double perovskite Ba2MnMoO6: calculated and measured properties

### Lattice constant a
| source | value | notes |
|---|---|---|
| PBE+U | 8.271 Å | calculated |
| r2SCAN | 8.187 Å | calculated |
| PBE | 8.211 Å | calculated |
| expt. | 8.168 Å | 295 K, neutron powder diffraction |
| expt. | 8.163 Å | 1.5 K, high-resolution neutron powder diffraction |
| expt. | 8.182 Å | diffraction |

### Volume
| source | value | notes |
|---|---|---|
| MACE-MPA-0 (machine-learned potential) | 14.47 Å³/atom | calculated |
| r2SCAN | 13.7 Å³/atom | calculated |
| PET-OMat-S (machine-learned potential) | 14.24 Å³/atom | calculated |
| HSE06 | 13.65 Å³/atom | calculated |
| r2SCAN+U+rVV10 | 13.63 Å³/atom | calculated |
| MS2 | 13.61 Å³/atom | calculated |
| r2SCAN+U | 13.79 Å³/atom | calculated |
| PBE | 13.84 Å³/atom | calculated |
| PBE+U | 14.15 Å³/atom | calculated |
| expt. | 13.69 Å³/atom | diffraction |
| expt. | 13.62 Å³/atom | diffraction |

### Néel temperature
| source | value | notes |
|---|---|---|
| r2SCAN+U | 11 K | calculated |
| expt. | 9.37 K | for Mn, of the Mn moments, though 7.9 K by muon spin relaxation, by neutron diffraction, on a powder |